{"compound": "monoclinic Pb3SnTi2O9", "space_group": "Cm", "system": "+0.5% uniaxial deformation along [010]", "method": "LDA+U", "remark": "doubtful: the cell may not be fully relaxed", "effective mass of electrons [m0]": 1.34}
{"compound": "NiBr2", "system": "sheet", "method": "PW91+U", "E_vac − E_CBM [eV]": 4.50}
{"compound": "trigonal Ga2NSb", "space_group": "P3m1", "method": "PBEsol", "average volume per atom [Å³ per atom]": 17.9}
{"compound": "GeBi2Te4", "system": "sheet, +3% biaxial strain in its plane", "method": "LDA", "remark": "doubtful", "E_vac − E_CBM [eV]": 5.54}
{"compound": "W3Ta4", "space_group": "R3m", "method": "EAM (force field)", "remark": "doubtful: it relaxed to a cell whose proportions differ from the given one's by over 8%", "average volume per atom [Å³ per atom]": 17.6}
{"compound": "tetragonal Ba2ZrTiO6", "space_group": "P4mm", "system": "(001) in-plane biaxial strain of -1%", "method": "rigid-ion Morse (force field)", "remark": "doubtful", "strain energy [meV per atom]": 3.003, "mean in-plane stress σ∥ (positive = tensile) [GPa]": -3.569}
{"compound": "h-BN", "space_group": "P63/mmc", "system": "+3% uniaxial strain along [1-100], other dimensions held", "method": "rev-vdW-DF2", "strain energy [meV per atom]": 20.97, "uniaxial stress (tension positive) [GPa]": 24.47}
{"compound": "tetragonal MgLuIn3Tl3", "space_group": "P-4m2", "system": "(001) in-plane biaxial strain of -0.5%", "method": "PBEsol", "a [Å]": 4.517, "c lattice constant [Å]": 9.640, "D_calc [g cm⁻³]": 9.769, "average nearest-neighbor distance ⟨dNN⟩ [Å]": 3.194, "shortest bond length from Tl to its first coordination sphere [Å]": 3.194, "d_max from Tl to its first coordination shell [Å]": 3.335}
{"compound": "Pt2NiCuAl5", "space_group": "P3m1", "system": "+1.5% uniaxial strain along [0001]", "method": "PBEsol", "D(E) averaged from about 0.2 eV below to about 0.2 eV above EF [states/eV per atom]": 0.467, "uniaxial stress (tension positive) [GPa]": 1.210}
{"compound": "rhombohedral Cd4S3Se", "space_group": "R3m", "method": "PBE", "average volume per atom [Å³ per atom]": 27.0}
{"compound": "BiMn2SbO6", "space_group": "R3", "system": "spins ferromagnetic", "method": "PBEsol", "total magnetic moment per atom [Bohr magnetons per atom]": 0.80}
{"compound": "Ti6IrAu", "space_group": "Pm-3", "system": "+3% uniaxial strain along [001]", "method": "PBE", "D(E) averaged from about 0.2 eV below to about 0.2 eV above EF [states/eV per atom]": 1.240}
{"compound": "tetradymite-type Sb2SeTe2", "space_group": "R-3m", "system": "-1.6% biaxial strain in the (0001) plane", "method": "PBE+D3(BJ)", "strain energy [meV per atom]": 3.893, "mean in-plane stress σ∥ (positive = tensile) [GPa]": -1.333}
{"compound": "wurtzite cadmium(II) oxide", "system": "(11-20) in-plane biaxial strain of +3%", "method": "PBE", "strain energy [meV per atom]": 8.697, "mean in-plane stress σ∥ (positive = tensile) [GPa]": 2.997}
{"compound": "tetragonal ScInN2", "space_group": "P4/mmm", "method": "PBEsol", "average volume per atom [Å³ per atom]": 11.9}
{"compound": "tetragonal Ti2Ag", "space_group": "I4/mmm", "experiment": "formation enthalpy = -6.901 kJ/mol, or -0.02384 eV/atom (powder, direct synthesis calorimetry)", "method": "PET-OMat-S (machine-learned potential)", "formation enthalpy [eV/atom]": -0.08}
{"compound": "A15 V3Al", "method": "r²SCAN", "average volume per atom [Å³ per atom]": 13.7}
{"compound": "Ba2ScTaO6", "space_group": "Pmm2", "method": "MACE-MPA-0 (machine-learned potential)", "remark": "without LO-TO splitting", "ω_max(Γ) [cm-1]": 734}
{"compound": "NaAgClBr", "space_group": "R3m", "method": "PBEsol", "wavenumber of the lowest-lying optical phonon at the Brillouin zone centre (negative if imaginary) [cm-1]": 73.34, "mean high-frequency relative permittivity": 3.874}
{"compound": "cubic HfW", "space_group": "Pm-3m", "method": "r²SCAN", "D(E) averaged from about 0.2 eV below to about 0.2 eV above EF [states/eV per atom]": 1.510, "mean carrier speed at the Fermi energy [10⁵ m/s]": 5.169}
{"compound": "SnSi2CGe2", "space_group": "P3m1", "system": "+1% biaxial strain in the (0001) plane", "method": "r²SCAN", "a [Å]": 3.838, "c lattice constant [Å]": 9.308, "D_calc [g cm⁻³]": 4.645, "average nearest-neighbor distance ⟨dNN⟩ [Å]": 2.202, "shortest bond length from Ge to its first coordination sphere [Å]": 2.365, "d_max from Ge to its first coordination shell [Å]": 2.646}
{"compound": "Li2HfMoO6", "space_group": "C2", "system": "-1.6% biaxial strain in the (010) plane", "method": "PBE0@PBE", "computed minimum direct energy gap [eV]": 5.204}
{"compound": "isoferroplatinum (FePt3)", "experiment": "volume = 14.42 Å³/atom (diffraction)", "method": "PBE", "remark": "not the ground state", "average volume per atom [Å³ per atom]": 14.9}
{"compound": "ilmenite-type LiNbO3", "space_group": "R-3", "system": "-0.75% biaxial strain in the (0001) plane", "method": "PBEsol", "ε⊥ (normal to the (0001) plane) [%]": 0.265}
{"compound": "cubic Hf3TiN4", "space_group": "Pm-3m", "system": "(001) in-plane biaxial strain of +3%, no out-of-plane cell relaxation", "method": "SCAN", "D(E) averaged from about 0.2 eV below to about 0.2 eV above EF [states/eV per atom]": 0.401}
{"compound": "orthorhombic GeTiO4", "space_group": "Cmmm", "method": "r2SCAN0", "computed minimum direct energy gap [eV]": 3.921}
{"compound": "CoPd3Ni2", "space_group": "Amm2", "method": "PBEsol", "d_max from Pd to its first coordination shell [Å]": 2.716}
{"compound": "orthorhombic TlGaTi2S6", "space_group": "Pmm2", "system": "-0.5% uniaxial deformation along [100]", "method": "PBEsol", "d_max from Ti to its first coordination shell [Å]": 2.580, "average strain perpendicular to the loading direction [%]": 0.217}
{"compound": "monoclinic RuPdNi2Ge4", "space_group": "Pm", "system": "(001) in-plane biaxial strain of +1%", "method": "r²SCAN", "a [Å]": 5.707, "lattice constant b [Å]": 3.295, "c lattice constant [Å]": 6.194, "D_calc [g cm⁻³]": 8.772, "average nearest-neighbor distance ⟨dNN⟩ [Å]": 2.409, "shortest bond length from Ge to its first coordination sphere [Å]": 2.371}
{"compound": "rhombohedral Ni2ZrTiO6", "space_group": "R3", "method": "LDA", "highest spin magnetic moment among all atomic sites [μ_B]": 1.509}
{"compound": "aluminum arsenide (AlAs)", "system": "under 3 GPa", "method": "PBE", "orientationally averaged effective hole mass (harmonic average) [m0]": 0.252}
{"compound": "Sn2PtSSe5", "system": "ultrathin sheet, +3% in-plane biaxial strain", "method": "PBE0@PBE", "computed band gap [eV]": 2.47}